Task: estimate the r²SCAN result for strontium monouranate (SrUO$_{4}$) [Pbcm].
Answer: average volume per atom 14.9 Å³ per atom

Q: What does r²SCAN give for Ca$_{2}$ZnAl$_{3}$ [P6$_{3}$/mmc]?
A: The average volume per atom is 20.7 Å³ per atom.

Task: estimate the HSE06 result for α-calcium difluoride.
Answer: computed smallest valence-to-conduction band separation at the same k-point 9.62 eV and density 3.17 g/cm³
In the lab, it shows a smallest direct gap of 12.1 eV (far-UV reflectance) and a density of 3.18 g/cm³ (natural).

Task: estimate the r²SCAN+rVV10 result for Na$_{2}$Mn$_{3}$O$_{4}$ [C2/m].
Answer: average volume per atom 13.0 Å³ per atom

Task: estimate the r²SCAN+rVV10 result for Mn$_{3}$O$_{2}$Cl$_{2}$ [R$\bar{3}$m].
Answer: average volume per atom 14.8 Å³ per atom

Q: What does r²SCAN give for Co$_{2}$Rh$_{4}$GaAl [R$\bar{3}$m]?
A: The average volume per atom is 13.1 Å³ per atom.

Task: estimate the PBE result for EuCoGe$_{3}$ [I4mm].
Answer: largest atom-resolved magnetic moment 6.65 μ_B, magnetic polarization J 0.00 T, absolute spin polarisation at the Fermi level 0.0 % and energy gain of the FM state over the most stable alternative spin configuration -11 meV per magnetic atom

Task: estimate the HSE06 result for Ba$_{3}$Sr$_{3}$Ta$_{2}$O$_{11}$ [P1].
Answer: computed smallest valence-to-conduction band separation at the same k-point 4.66 eV, density 6.26 g/cm³ and E$_{hull}$ (compound itself excluded from the hull) 41 meV atom⁻¹

Task: estimate the r²SCAN+U result for AgMoF8 [P31c].
Answer: density 3.71 g/cm³ and E$_{hull}$ (compound itself excluded from the hull) 93 meV atom⁻¹

Task: estimate the r²SCAN+U result for LiMn15O32 [Fmmm].
Answer: formation energy -1.73 eV atom⁻¹

Task: estimate the PBE result for Hf$_{2}$ReRu$_{3}$Si$_{2}$ [Pn$\bar{3}$m].
Answer: magnetization M 0.00 μ_B/atom

Task: estimate the r²SCAN result for Hg$_{2}$Co$_{3}$O$_{7}$ [Cm].
Answer: density 6.11 g/cm³, E$_{hull}$ (compound itself excluded from the hull) 39 meV atom⁻¹, cohesive energy E$_{c}$ 3.84 eV atom⁻¹ and electronic density of states at the Fermi level N(E$_{F}$) 0.17 per eV per atom

Q: What does r²SCANh give for lead(II) tungstate (PbWO$_{4}$) [Cmc2$_{1}$]?
A: The computed smallest valence-to-conduction band separation at the same k-point is 2.79 eV, the density is 9.12 g/cm³ and the E$_{hull}$ (compound itself excluded from the hull) is 67 meV atom⁻¹.
When PbWO4 (I41/a) is measured, the optical gap is 4.3 eV (exciton peak from polarized reflectivity). When PbWO4 (tetragonal, I41/a) is measured, the density is 8.28 g/cm³.

Task: estimate the r²SCAN+U+rVV10 result for TlMoCl$_{6}$ [R$\bar{3}$].
Answer: magnetization M 0.00 μ_B/atom

Task: estimate the r²SCAN+U result for Rb$_{3}$CrTeF$_{5}$ [C2/m].
Answer: formation energy -2.63 eV atom⁻¹

Task: estimate the r²SCAN+rVV10 result for PbGe$_{7}$Te$_{8}$ [R3m].
Answer: density 6.35 g/cm³ and cohesive energy E$_{c}$ 3.30 eV atom⁻¹

Q: What does r²SCAN give for UFeNiSi$_{2}$ [P4/nmm]?
A: The E$_{hull}$ (compound itself excluded from the hull) is 5 meV atom⁻¹ and the electronic density of states at the Fermi level N(E$_{F}$) is 0.65 per eV per atom.

Task: estimate the r²SCAN result for MnRuO$_{4}$ [Cmmm].
Answer: magnetization M 0.17 μ_B/atom

Q: What does r²SCAN give for BaNi$_{2}$P$_{2}$ [I4/mmm]?
A: The density is 5.72 g/cm³, the E$_{hull}$ (compound itself excluded from the hull) is -6 meV atom⁻¹, the cohesive energy E$_{c}$ is 4.51 eV atom⁻¹ and the electronic density of states at the Fermi level N(E$_{F}$) is 0.661 per eV per atom.

Q: What does r²SCAN give for Ti3AlC2 [P63/mmc]?
A: The magnetization M is 0.00 μ_B/atom.

Q: What does HSE06 give for CaMg$_{9}$O$_{10}$ [Cmmm]?
A: The computed bandgap is 5.93 eV.

Q: What does HSE06 give for Nb$_{4}$Pd$_{5}$Sn$_{5}$ [I$\bar{4}$]?
A: The computed smallest valence-to-conduction band separation at the same k-point is 1.10 eV.

Q: What does r²SCAN give for CsMnAu$_{4}$Ga$_{3}$ [P1]?
A: The largest atom-resolved magnetic moment is 4.23 μ_B, the magnetic polarization J is 0.00 T, the absolute spin polarisation at the Fermi level is 0.0 % and the energy gain of the FM state over the most stable alternative spin configuration is -16 meV per magnetic atom.

Task: estimate the PBE result for BaLa2CoS5 [I4/mcm].
Answer: formation energy -1.76 eV atom⁻¹